Y2Ti3B2 [Pmmn] by r2SCAN → volume 17 Å³/atom
K2NaCr3H12 [Pmna] by r2SCAN → volume 11 Å³/atom
Ni2In2O5 [P-1] by r²SCAN+U → volume 11 Å³/atom
Fe3Co4Si [P4/mbm] by r2SCAN → volume 11 Å³/atom
MgFe3Ni4Sb4 [P-43m] by r2SCAN → volume 17 Å³/atom
FeCoAl2 [P2/m] by r2SCAN → volume 12 Å³/atom
K4FeTe3 [Cmc21] by r2SCAN → volume 36 Å³/atom
ZrSi2O6 [P-31m] by r2SCAN → volume 9 Å³/atom
SrTa2S6 [P21/c], spin-restricted by r2SCAN → volume 24 Å³/atom
ScFeC [P42/mmc] by r2SCAN → volume 14 Å³/atom
Nb6Mo2CN [Fm-3m] by r2SCAN → volume 16 Å³/atom
YTiRuO6 [P-31c] by r2SCAN → volume 12 Å³/atom
strontium carbide (SrC2) [R-3m] by r2SCAN → volume 16 Å³/atom [expt.: SrC2 (I4/mmm): volume 19.09 Å³/atom (diffraction)]
Sc5C2 [P21/m] by r2SCAN → volume 19 Å³/atom
ScHfMnCo3 [R3m] by r²SCAN+rVV10 → volume 14 Å³/atom
HgAuTe2 [P21/c] by r²SCAN+rVV10 → volume 27 Å³/atom